{"formula": "triclinic GaC₃H₇S₂", "sg": "P-1, no. 2", "xc": "r²SCAN+rVV10", "volume [Å³ per atom]": 11.1, "expt.": "volume = 11.56 Å³/atom (180 K, diffraction)"}
{"formula": "orthorhombic Mn₃Pt₂Rh₃", "sg": "Cmmm, no. 65", "xc": "r2SCAN meta-GGA", "energy of formation [eV per atom]": -0.45}
{"formula": "tetragonal CoIr", "sg": "I4₁/amd, no. 141", "xc": "r2SCAN meta-GGA", "interband ε2 (3 eV)": 20, "interband ε2 (5 eV)": 6.7}
{"formula": "enargite-type Cu₃PSe₄", "xc": "r2SCAN meta-GGA", "electron mass (along a) [m_e]": 0.11, "electron mass (along b) [m_e]": 0.13, "electron mass (along c) [m_e]": 0.16}
{"formula": "Li2CdUS4", "sg": "P2/m", "xc": "r2SCAN meta-GGA", "mean Bader basin volume (Li) [Å³]": 3.9, "mean Bader basin volume (Cd) [Å³]": 16.5, "mean Bader basin volume (U) [Å³]": 19.1, "mean Bader basin volume (S) [Å³]": 29.2}
{"formula": "Ba5SnBi2", "sg": "Pnma", "xc": "r²SCAN+rVV10", "electron mass (along b) [m_e]": 0.63, "electron mass (along a) [m_e]": 0.80, "electron mass (along c) [m_e]": 0.89}
{"formula": "monoclinic C₈H₆Br₂Cu₂N₄", "sg": "P2₁/c, no. 14", "xc": "r²SCAN+rVV10", "elastic constant (C46) [GPa]": -5.4}
{"formula": "orthorhombic Br₇CsK₂Pb₂", "sg": "Imm2, no. 44", "xc": "r²SCAN+rVV10", "volume [Å³ per atom]": 38.3}